r2SCAN gives Co2B [Pnma] a volume of 8.7 Å³ per atom. As measured, Co2B (I4/mcm) has a volume of 8.85 Å³/atom (diffraction).
PBEsol gives Co2TaSi2 [I4/mmm] (-1.2% biaxial strain in the (100) plane) a volume of 12.2 Å³ per atom.
GFN1-xTB (tight binding) predicts that GaAlPAs [Pmm2] (-3% biaxial strain in the (001) plane) has a volume of 21.5 Å³ per atom.
r2SCAN predicts that Ba2AuAg3Ge4 [P-4m2] (at 3 GPa) has a volume of 22.1 Å³ per atom.
PET-OMat-S (machine-learned potential) predicts that Ag3AlGa2S6 [P31c] (+1.6% uniaxial strain along [11-20]) has a volume of 19.3 Å³ per atom.
PBEsol gives Mo3IrPtAl3 [P3] (P3 order with 58% unlike pairs) a volume of 14.9 Å³ per atom.
PBEsol gives TiMoMn4 [F-43m] (-1.6% biaxial strain in the (001) plane) a volume of 12.0 Å³ per atom.
SevenNet-l3i5 (machine-learned potential) gives CrCo12Sn3 [P4/mmm] a volume of 12.6 Å³ per atom.
PBEsol predicts that Ag2CdSiS2Se2 [C2] (+0.8% uniaxial strain along [010]) has a volume of 23.2 Å³ per atom.
PBEsol gives NbMoTi2O8 [C222] (-4.5% biaxial strain in the (001) plane) (remark: doubtful) a volume of 11.4 Å³ per atom.
HSE06 gives Al3AuO6 [P-1] (at 2 GPa) a volume of 9.9 Å³ per atom.
r2SCAN predicts that CdZnSnO4 [P2/m] has a volume of 12.0 Å³ per atom.
PET-MAD-S 1.6 (machine-learned potential) predicts that SrMg2Au2Pb2 [R-3m] has a volume of 24.9 Å³ per atom.
SevenNet-l3i5 (machine-learned potential) predicts that Ag3TlZrS4 [P-43m] (-1% biaxial strain in the (001) plane) has a volume of 28.3 Å³ per atom.
r2SCAN predicts that Sn2MgO3 [Pmn21] (+1% biaxial strain in the (001) plane) has a volume of 19.4 Å³ per atom.
r2SCAN gives HfLi4Zn [F-43m] a volume of 16.0 Å³ per atom.
HSE06 predicts that HgZn3Te4 [I-42m] has a volume of 30.4 Å³ per atom.
MEAM (force field) gives MnFeNi6 [P4/mmm] (at 2 GPa) a volume of 11.1 Å³ per atom.
r2SCAN predicts that Ge4SiC [P3m1] has a volume of 18.5 Å³ per atom.
r2SCAN+rVV10 predicts that Ag4Au5Pd [P2/m] has a volume of 16.8 Å³ per atom.
SevenNet-l3i5 (machine-learned potential) gives TaCoSi [F-43m] a volume of 15.1 Å³ per atom.
PET-OMat-S (machine-learned potential) predicts that VTi2Si3C6 [P3m1] (at 2 GPa) has a volume of 11.5 Å³ per atom.
PBEsol predicts that 2H Cu3Al martensite has a volume of 12.0 Å³ per atom.
vdW-DF3-opt2 gives antimony selenobromide [P3m1] a volume of 29.7 Å³ per atom.